Simulation summary

cubic LaYRuPd (No. 216), (110) surface, 4.9 Å slab / PBEsol / calculated bandgap: 0.00 eV
Ba3LiZn2Cd3Ga6 (C2) / HSEsol / density of electronic states g(E) within roughly 0.4 eV on either side of the Fermi level: 0.419 states/eV per atom
L12 YbTl₃, (111) surface, 10.9 Å slab / r²SCAN / surface formation energy: 0.50 J/m²
K2NiF4-type Ca₂SiO₄ (No. 139), (001) surface, 5.8 Å slab / LDA / calculated lowest direct band-gap energy E_dir: 3.275 eV
ZrMo₄, thin (100)-oriented layer, around 7 Å thick, {210} surface in the parent cubic setting / HSE06 / vacuum work function: 4.36 eV
Au3Sb2 (R-3m), (11-20) surface, 7.9 Å film / HSE06 / density of electronic states g(E) within roughly 0.2 eV on either side of the Fermi level: 0.440 states/eV per atom
orthorhombic AgAlO₂ (No. 33), Ta_Al, 1 in every 8 substituted / HISS (remark: doubtful) / calculated largest Eg near the Fermi energy: 1.888 eV; vs experimental value: undoped AgAlO2 (Pna21): band gap 2.95 eV (powder)
orthorhombic V₅Mo (No. 65) / PET-OMat-S (machine-learned potential) / formation energy from the elements: -0.04 eV atom⁻¹